{"formula": "wurtzite InP", "sg": "P63mc", "xc": "LDA (VWN)", "calculated smallest direct gap [eV]": 0.513, "lab value": "InP (P63mc): band gap 1.42 eV (nanostructure, 300 K, photoluminescence)"}
{"formula": "monoclinic In₂AlAs₃", "sg": "Cc, No. 9", "xc": "TASK", "calculated smallest direct gap [eV]": 1.592}